Calculated properties

Cd2SiAs4 in Pnma by r²SCAN -> calculated band gap 0.51 eV
CrSe7F48 in R-3 by HSE06+D3 -> calculated band gap 3.88 eV
Er2AlTe (erbium aluminum telluride) in Cmcm, #63 by HSE (remark: 4f levels left out) -> calculated band gap 0.00 eV
CuAlTe2 (copper aluminum telluride) in I-42d, #122 by DD-r2SCANH with spin-orbit coupling -> calculated band gap 2.20 eV [experimental value: band gap 2.06 eV]
Ni7MnS16 in R-3 by HSE -> calculated band gap 1.57 eV
KAg2TaSe4 (potassium silver tantalum selenide) in Ama2, #40 by r2SCAN+rVV10 -> calculated band gap 1.87 eV
RhSe2Cl7 in P21/c, #14 by DD-r2SCANH with spin-orbit coupling -> calculated band gap 4.08 eV
BaInAlTe4 (barium indium aluminum telluride) in P4/nbm, #125 by DD-r2SCANH with spin-orbit coupling -> calculated band gap 1.72 eV
Be2Si2SbP3 in C2, #5 by HSE -> calculated band gap 1.39 eV
CuHg2AlTe4 (copper mercury aluminum telluride) in Pmn21, #31 by HSE -> calculated band gap 1.01 eV
SiSe in Cmc21 by HSE -> calculated band gap 0.91 eV
Y2Bi2O (yttrium bismuth oxide) in C2/m, #12 by r2SCAN+rVV10 -> calculated band gap 0.00 eV
In4GeAs2Te in I-42m by HSE -> calculated band gap 0.33 eV
Sr23MgHf4O32 (strontium magnesium hafnium oxide) in Amm2, #38 by r2SCAN0 -> calculated band gap 6.09 eV
MoTe7S8O32 in P1, #1, without spin polarization by r²SCAN -> calculated band gap 1.54 eV
Mg3CdZn12Te16 in I-4m2 by HSEsol -> calculated band gap 2.28 eV
La8Sc7AlO24 (lanthanum scandium aluminum oxide) in P-1, #2 by HSE -> calculated band gap 5.91 eV
Mg8HgZn3Te12 (magnesium mercury zinc telluride) in P1, #1 by DD-r2SCANH with spin-orbit coupling -> calculated band gap 2.90 eV
intermetallic Sc4ZnGa3 in R-3m, #166 by r²SCAN -> calculated band gap 0.00 eV
ilmenite NaSbO3 by HSE -> calculated band gap 4.69 eV [experimental value: band gap 3.6 eV (ilmenite)]
Sc2Ti2O7 (scandium titanium oxide) in Fd-3m, #227 by HSE -> calculated band gap 3.98 eV
AlSe in R3m by r2SCAN+rVV10 -> calculated band gap 1.48 eV
BiSb3S6 in P21/m, #11 by HSE06+D3 -> calculated band gap 1.28 eV
Mg8Al8O7N8Se in P1, #1 by HSE -> calculated band gap 4.09 eV